{"compound": "SrGe4", "space_group": "I4/mmm", "method": "r²SCAN", "volume [Å³/atom]": 23}
{"compound": "wurtzite zinc sulfide", "space_group": "P6_3mc", "method": "LDA", "volume [Å³/atom]": 19, "measured": "volume 19.81 Å³/atom (diffraction)"}
{"compound": "ordered Mg0.75Zn0.25O", "space_group": "P4/mmm", "method": "PBEsol", "volume [Å³/atom]": 9}
{"compound": "MoNW", "space_group": "R3m", "method": "PBEsol", "volume [Å³/atom]": 12}
{"compound": "rock-salt cesium chloride", "space_group": "Fm-3m", "method": "PBEsol", "volume [Å³/atom]": 41, "measured": "volume 43.24 Å³/atom (diffraction)"}
{"compound": "half-Heusler TiNiSn", "space_group": "F-43m", "system": "at 2.5 GPa", "method": "PBE", "volume [Å³/atom]": 17, "measured": "TiNiSn (F-43m) at ambient pressure: volume 17.44 Å³/atom (diffraction)"}
{"compound": "HfN3NbV", "space_group": "I4mm", "method": "PET-MAD-S 1.6 (machine-learned potential)", "volume [Å³/atom]": 11}
{"compound": "ordered Ga0.5Al0.5P", "space_group": "P-4m2", "system": "biaxially strained by +1.2% in the (110) plane", "method": "GFN1-xTB (tight binding)", "volume [Å³/atom]": 22}
{"compound": "rhombohedral aluminum carbide", "space_group": "R-3m", "system": "biaxially strained by -2.4% in the (0001) plane", "method": "PBEsol", "volume [Å³/atom]": 11, "measured": "unstrained Al4C3 (R-3m): volume 11.42 Å³/atom (diffraction)"}
{"compound": "Föppl-structure lithium peroxide", "system": "biaxially strained by +1.5% in the (11-20) plane", "method": "AM05", "volume [Å³/atom]": 8, "measured": "unstrained LiO (P63/mmc): volume 8.47 Å³/atom (diffraction)"}
{"compound": "TiVC2", "space_group": "P4/mmm", "method": "r²SCAN", "volume [Å³/atom]": 9}
{"compound": "zinc-blende GaAs", "space_group": "F-43m", "system": "at 4 GPa", "method": "PBE", "volume [Å³/atom]": 23, "measured": "GaAs (F-43m) at ambient pressure: volume 22.59 Å³/atom (diffraction)"}